Calculated properties

Ti2NbMo3 [C2/m] by WC => calculated bandgap 0.00 eV
NiGe2 [Fm-3m] by HSE06 => volume per atom 15.3 Å³/atom
Eu2Li2Te2HF [P21/m], 2 + 2 superlattice by r2SCAN => compression modulus 40 GPa
Gd2VAsO8 [I-4m2, #119], periodic 1/1 multilayer by PBEsol+U => calculated bandgap 3.65 eV
Sr3Ca3Sn2O [P3m1, #156], periodic 1/1 multilayer by SOGGA => formation energy from the elements -1.03 eV per atom
ZrSnS2TeSe [Pm, #6], periodic 1/1 multilayer by vdW-DF2 => D(E) averaged from about 0.4 eV below to about 0.4 eV above EF 0.232 states/eV per atom
ordered Mg0.5Cd0.5Sc2O [R-3m, #166], periodic 1/1 multilayer by MS-PBEl (remark: doubtful: it includes the strain energy of another functional's geometry) => formation energy from the elements -1.49 eV per atom
LiCuAl2Se2S2 [C2], 1 + 1 superlattice by PBEsol => direction-averaged hole mass mh (harmonic mean) 0.676 m₀
LaNi [P63/mmc, #194] by RPA@PBEsol (remark: doubtful: it includes the strain energy of another functional's geometry) => formation energy from the elements -0.15 eV per atom; vs experiment: LaNi (Cmcm): formation enthalpy = -0.257 eV/atom (298 K, high temperature calorimetry)
Nb4Cr2IrRh [P4/mmm], 1 + 1 superlattice by r2SCAN => D(E) averaged from about 0.4 eV below to about 0.4 eV above EF 0.712 states/eV per atom
TiAuGeSi [P4/nmm, #129] by LDA (remark: doubtful) => refractive index at a wavelength of 589 nm 3.152, Im(ñ) at 589 nm 3.970
La2FeRuAl6 [P4/mmm, #123], periodic 1/1 multilayer by HSE06 => calculated bandgap 0.00 eV
ordered Zr0.5Ti0.5Te [P-6m2, #187], periodic 1/1 multilayer by SCAN => R(589 nm) 45.62 %, refractive index at a wavelength of 589 nm 3.631, Im(ñ) at 589 nm 2.294, refractive index at a wavelength of 193 nm 1.914, Im(ñ) at 193 nm 2.289
Sb2SSe2, sheet, two layers, parallel, Se over Se by rev-vdW-DF2 => calculated lowest direct band-gap energy E_dir 0.546 eV
galena (lead sulphide) [Fm-3m, #225] by PET-MAD-S 1.6 (machine-learned potential) => volume per atom 26.8 Å³/atom; vs experiment: volume = 25.91 Å³/atom (150 K, diffraction)
AgCuAuBr4 [I-4, #82] by GFN1-xTB (tight binding) (remark: doubtful: it relaxed to a cell whose proportions differ from the given one's by over 8%) => calculated bandgap 0.00 eV
ordered CoTe0.5Se0.5S [P21, #4], periodic 2/2 multilayer by MACE-MPA-0 (machine-learned potential) => volume per atom 16.5 Å³/atom
TaS2 (tantalum(IV) sulfide), two-dimensional structure, bilayer, one layer rotated by 180°, S directly above Ta by r²SCAN+D3(BJ) => calculated bandgap 0.00 eV
KNaTe [P4/nmm] by HSE06 => density ρ 2.989 g/cm^3, average nearest-neighbor distance 3.267 angstrom, a 5.039 angstrom, unit-cell parameter c 8.300 angstrom, average distance from Te to its 9 nearest neighbors 3.435 angstrom
CaTlSCl, two-dimensional structure, parallel bilayer, Tl-on-S stacking by HSE12s => calculated lowest direct band-gap energy E_dir 1.772 eV
Sc8FeRuCo2 [P422, #89], periodic 1/1 multilayer by r2SCAN => volume per atom 18.8 Å³/atom
AlB2-type TiB2 [P6/mmm] by WC => D(E) averaged from about 0.4 eV below to about 0.4 eV above EF 0.142 states/eV per atom
A-type Lu2O3 [P-3m1] by PBEsol => formation energy from the elements -3.54 eV per atom; vs experiment: Lu2O3 (body-centred cubic, Ia-3): formation enthalpy = -448.9 kcal/mol (298.15 K)
ordered Cs0.5Rb0.5AgCdSe2 [P-4m2, #115], periodic 1/1 multilayer by LDA => CBM effective mass 0.11 m₀